- Al3InP2Sb2 (Cm): HISS theoretical band gap 1.4 eV
- orthorhombic Sc4CS2 (Cmmm), in the unit cell of Y4CS2: HSE03 theoretical band gap 0.0 eV
- TlAlPAs (P3m1), on the lattice of InAlPAs: PBEsol theoretical band gap 0.0 eV
- orthorhombic Sc2Ni2Ge (Immm), +3% equibiaxial strain in (010): HSE06 theoretical band gap 0.0 eV
- tetragonal Ti4AgZn (P4/mmm): HSE06 theoretical band gap 0.0 eV
- tetragonal BeCN2 (I-4m2), under uniaxial strain of +1% in the [001] direction: HSE06 theoretical band gap 5.0 eV
- orthorhombic Cd2ZnSe3 (Imm2): PBEsol+D3 theoretical band gap 0.6 eV [expt.: Cd2ZnSe3 (alloy, P63mc): band gap 1.99 eV (295 K, photoluminescence)]
- trigonal MgTlBiCl6 (P312), +2.4% (11-20) biaxial strain, out-of-plane dimension fixed: HSE06 theoretical band gap 4.6 eV
- rhombohedral Li2TaBiO6 (R3), +0.5% equibiaxial strain in (0001): r²SCAN+rVV10 theoretical band gap 2.1 eV
- hexagonal LaInO3 (lanthanum indium oxide) (P63/mmc), -2.4% equibiaxial strain in (0001): M06 theoretical band gap 4.0 eV
- monoclinic ordered PbGe0.5Si0.5S4 (C2/m): optB86b-vdW theoretical band gap 0.0 eV
- tetragonal ordered Sc0.5Al0.5N (P4/mmm), at 2 gigapascals: DD-PBE0 theoretical band gap 1.4 eV
- AgAlS2 (P-4m2), at 0.5 GPa: LDA theoretical band gap 1.4 eV [expt.: AgAlS2 (I-42d) at ambient pressure: band gap 3.13 eV (single crystal, room-temperature gap)]
- hexagonal ordered Li3As0.5Sb0.5 (P-6m2): HSE12s theoretical band gap 0.8 eV
- monoclinic ordered Cs1.5Rb0.5PdTe2 (C2), at 1 gigapascals: r²SCAN+D3(BJ)-ATM theoretical band gap 1.0 eV
- orthorhombic FeRhCo4 (Amm2): PBEsol+DMFT theoretical band gap 0.0 eV
- rhombohedral Ti3O (R-3c), in the unit cell of Zr3O: HISS theoretical band gap 0.0 eV
- tetragonal Zr2Al (I4/mcm): r²SCAN+rVV10 theoretical band gap 0.0 eV [expt.: Zr2Al (phase not stated): band gap 0 eV (metallic, no gap)]
- hexagonal Ti5Zr (P-62m): HSE06 theoretical band gap 0.0 eV
- tetragonal CuH4WNS4 (I-4): HSE06+D3(BJ) theoretical band gap 2.4 eV
- WMnNiAl (F-43m), +4.5% shear strain between [001] and [110]: vdW-DF-C09 theoretical band gap 0.0 eV
- BaSrAs2 (P-6m2), on the lattice of BaCaAs2: vdW-DF3-opt1 theoretical band gap 0.0 eV
- cubic NbCoSi (F-43m): r²SCAN50 theoretical band gap 3.6 eV
- KMg4SbBi2 (P4/mmm), +0.8% uniaxial strain along [001]: WC theoretical band gap 0.7 eV
- rhombohedral Nb2V3Fe (R-3m), +3% equibiaxial strain in (0001): SCAN theoretical band gap 0.0 eV
- cubic Na2OsZnC6N6 (Fm-3m): TASK theoretical band gap 5.3 eV
- rhombohedral LaAuPd2 (R3m): PBEsol+SOC theoretical band gap 0.0 eV
- monoclinic TaTiC (Cm): LDA theoretical band gap 0.0 eV
- Na2Pb2S3 (C2/m): HSE06 theoretical band gap 1.9 eV
- MnP-type tungsten monophosphide, under uniaxial strain of +2% in the [100] direction: HSEsol theoretical band gap 0.0 eV [expt.: unstrained WP (Pnma): band gap 0 eV (a metal, no gap)]
- tetragonal Al4NSb3 (I-42m), under uniaxial strain of +3% in the [110] direction: HSE06 theoretical band gap 0.4 eV
- B5N3Sb2 (Imm2): mBEEF theoretical band gap 0.0 eV